Simulation summary

| Crystal | Symmetry | System | Functional | Remark | Volume per atom [Å³ per atom] | expt. |
|---|---|---|---|---|---|---|
| Mg2Zn3Se5 | R3m | - | AM05 | - | 24.8 | - |
| NiCu2O4 | I4_1/a, tetragonal | - | DFT (LDA) | - | 9.0 | - |
| WGeSi | Cm, monoclinic | - | DFT-PBE | - | 14.6 | - |
| Bi4O3S3 | C2, monoclinic | - | PBE+D3(BJ) | - | 20.7 | - |
| rhombohedral BFO | R3c, rhombohedral | +3% uniaxial deformation along [0001] | DFT-r2SCAN | not the ground state | 12.9 | unstrained BiFeO3 (R3c): volume = 12.36 Å³/atom (296 K, diffraction) |
| WMoS2Se2 | P3m1, trigonal | biaxially strained by +1% in the (0001) plane | PET-OMat-S+D3(BJ) (machine-learned potential) | - | 18.9 | - |
| CdO (cadmium(II) oxide) | P6_3mc, hexagonal | - | SevenNet-l3i5 (machine-learned potential) | - | 17.1 | CdO (Fm-3m): volume = 12.95 Å³/atom (diffraction) |
| Pb2SnSeTe2 | Cm, monoclinic | biaxially strained by -2.25% in the (100) plane | DFT-PBEsol | - | 30.3 | - |